DFT results

1. wurtzite BN: rev-vdW-DF2 computed band gap 5.2 eV [observed: BN (hexagonal, P63/mmc): band gap 5.97 eV (single crystal)]
2. Hg2SeTe [P3m1]: PBE+rVV10L computed band gap 0.0 eV
3. α-PbF₂: PBE0@PBE computed band gap 6.3 eV [observed: PbF2 (cubic, Fm-3m): band gap 5.0 eV]
4. Al₂BiLaO₆ [P4/nbm]: RPBE computed band gap 3.0 eV
5. AlN [F-43m], +2% biaxial strain in the (111) plane: LDA computed band gap 3.1 eV [observed: unstrained AlN (zinc blende, F-43m): band gap 5.34 eV (indirect)]
6. Mg5Cd3S8 [P222], -0.5% uniaxial strain along [100]: PBEsol computed band gap 2.3 eV
7. Nb₂SnS₆ [P-3m1], on the lattice of SnPt2S6: HSE06 computed band gap 0.0 eV
8. ZrNF [F-43m]: PBE computed band gap 3.2 eV
9. Al₃P₂As [P3m1], +1% uniaxial strain along [0001]: PBE+D3(BJ) computed band gap 1.3 eV
10. NbTaLi₂O₆ [R-3]: PBEsol0 computed band gap 5.0 eV
11. Ag4TeO5 [P-1], +1% biaxial strain in the (010) plane: mBJ (remark: doubtful: the k-points may have missed a band edge, or a crossing of bands) computed band gap 0.7 eV
12. kesterite SnZnCu₂Se₄: LAK computed band gap 0.4 eV [observed: band gap 0.95 eV (tetragonal (kesterite or stannite), 300 K, spectroscopic ellipsometry)]